monoclinic Ca3MgO12 (C2) was studied in HSE06, where its volume per atom equals 11.5 Å³ per atom. Within r2SCAN+rVV10, hexagonal Hf5TiZr3 (P-62m) is found to have a volume per atom of 21.5 Å³ per atom. monoclinic CdSeSn2Te2 (C2) was studied in r²SCAN, where its volume per atom equals 29.2 Å³ per atom. Within HSE06, tetragonal Cl4Cs2Yb (I4/mmm) is found to have a volume per atom of 37.1 Å³ per atom. Within PBEsol, orthorhombic CdNb2O6 (Amm2) is found to have a volume per atom of 19.4 Å³ per atom. Within PBEsol, tetragonal Ge4Nb4TaZr (P4/m) is found to have a volume per atom of 16.7 Å³ per atom. ZrTi3Mn2 (P4/mmm) was studied in r²SCAN, where its volume per atom equals 15.4 Å³ per atom. Within PBEsol, trigonal MgS3SeZn3 (P3m1) is found to have a volume per atom of 20.8 Å³ per atom. Within HSE06, orthorhombic CdS2SeTeZn3 (Imm2) is found to have a volume per atom of 24.2 Å³ per atom. Measurements on BiIn (P4/nmm) find a volume of 29.88 Å³/atom (diffraction). orthorhombic BiIn (Pmmn) was studied in PBEsol, where its volume per atom equals 29.0 Å³ per atom. When CuGaO2 (R-3m) is measured, the volume is 11.32 Å³/atom (diffraction). Within SevenNet-l3i5 (machine-learned potential), orthorhombic CuGaO2 (Cmcm) is found to have a volume per atom of 11.4 Å³ per atom. orthorhombic CdS3Zn2 (Cmc21) was studied in SevenNet-0 (machine-learned potential), where its volume per atom equals 22.0 Å³ per atom. NaBaSrO6I (F-43m) was studied in MACE-MPA-0 (machine-learned potential), where its volume per atom equals 14.5 Å³ per atom. Within HSE06, monoclinic Bi3Sb2Se (C2/m) is found to have a volume per atom of 30.4 Å³ per atom. Within r²SCAN, hexagonal CaIn2 (P63/mmc) is found to have a volume per atom of 27.1 Å³ per atom. As measured, Sb (R-3m) has a volume of 29.96 Å³/atom (4 K, diffraction). Within AM05, gray antimony (Sb) is found to have a volume per atom of 30.1 Å³ per atom. In6CPN (P-1) was studied in PBEsol, where its volume per atom equals 19.1 Å³ per atom. monoclinic B4FeW3 (Pc) was studied in r²SCAN, where its volume per atom equals 10.0 Å³ per atom. RhPoBr (C2/m) was studied in BEEF-vdW, where its volume per atom equals 28.5 Å³ per atom. NiCo2Pt (P3m1) was studied in PET-OMat-S (machine-learned potential), where its volume per atom equals 12.3 Å³ per atom. Within PET-MAD-S 1.6 (machine-learned potential), orthorhombic Be3SeTe3Zn (Pmm2) is found to have a volume per atom of 22.6 Å³ per atom. monoclinic Cl2N2S3 (P21) was studied in r2SCAN+D4, where its volume per atom equals 21.3 Å³ per atom. trigonal CuGa2Ni3Zr2 (P3m1) was studied in r²SCAN, where its volume per atom equals 14.6 Å³ per atom. tetragonal Ge2Ni2Yb (I4/mmm) was studied in r²SCAN, where its volume per atom equals 15.9 Å³ per atom. SiSe (Cmc21) was studied in vdW-DF-cx, where its volume per atom equals 23.8 Å³ per atom. tetragonal Rh2ScTe2Y (P-4m2) was studied in r²SCAN, where its volume per atom equals 21.8 Å³ per atom. W2Ru2Cu3Ni (Fmmm) was studied in r²SCAN, where its volume per atom equals 13.0 Å³ per atom. Ti6Fe2Co3Ir (I4mm) was studied in r²SCAN (remark: doubtful), where its volume per atom equals 13.6 Å³ per atom. Within r²SCAN, tetragonal Ir8Ni (I4/mmm) is found to have a volume per atom of 14.0 Å³ per atom. SnGe2SiSe7S (P1) was studied in r²SCAN, where its volume per atom equals 28.4 Å³ per atom. Within MACE-MPA-0 (machine-learned potential), cubic PPdRu (F-43m) is found to have a volume per atom of 14.6 Å³ per atom. cubic CoIr3Nb4Pb4 (P-43m) was studied in SevenNet-0 (machine-learned potential), where its volume per atom equals 20.7 Å³ per atom.